Computed values

formula  symmetry  method  remark  calculated bandgap energy [eV]  measured
Zn$_{4}$RhZr  F$\bar{4}$3m  r²SCAN  -  0.00  -
GaInZnSc  Pmmm  r²SCAN  -  0.00  -
C12H16CaN12O16Rb2  C2/m  r2SCAN+rVV10  -  5.08  -
C$_{17}$H$_{14}$Cl$_{2}$N$_{2}$O$_{2}$  P$\bar{1}$  r2SCAN+rVV10  -  1.43  -
AlTmS$_{3}$  Ama2  HSE  4f levels left out  3.39  -
BeLiPO$_{4}$  I$\bar{4}$  HSE  -  8.63  -
CaCO$_{3}$  Pnma  HSE  -  6.90  -
Pd$_{3}$Zn$_{2}$O$_{8}$  C2/m  HSE  -  2.52  -
Rb2DyAcSe4  P2/m  HSE  4f levels left out  2.92  -
TiRh$_{2}$Sr$_{4}$O$_{9}$  P321  r²SCAN  -  2.35  -
VSr$_{2}$O$_{4}$  Pna2$_{1}$  HSE  -  2.73  VSr2O4 (I4/mmm): band gap = 0.2 eV (film, optical conductivity)
CsTlRhCl6  P312  HSE  -  0.84  -
Sr2PH  P21/c  HSE  -  2.31  -
Y2Ni7Zn3  P2/m  r²SCAN  -  0.00  -
CuP$_{4}$N$_{7}$  Pmn2$_{1}$  HSE  -  4.46  -
PdScSi$_{2}$  Cmcm  r²SCAN  -  0.00  -
RhMn$_{3}$Se$_{6}$  R3  HSE  -  0.00  -
Cr$_{4}$Cu$_{3}$O$_{12}$  Im$\bar{3}$  HSE  -  0.00  -
VMgAgO$_{4}$  I$\bar{4}$  HSE  -  4.13  -
HfAg$_{3}$LiS$_{4}$  P$\bar{4}$3m  HSE  -  2.47  -
K3NdTb2S6  C2/m  HSE  4f levels left out  3.17  -
KUSiO$_{6}$H  P2$_{1}$  HSE  -  4.21  -
Ag5Rh2F12  C2/m  HSE  -  1.88  -
MoWAc$_{2}$N$_{6}$  P4mm  HSE  -  0.00  -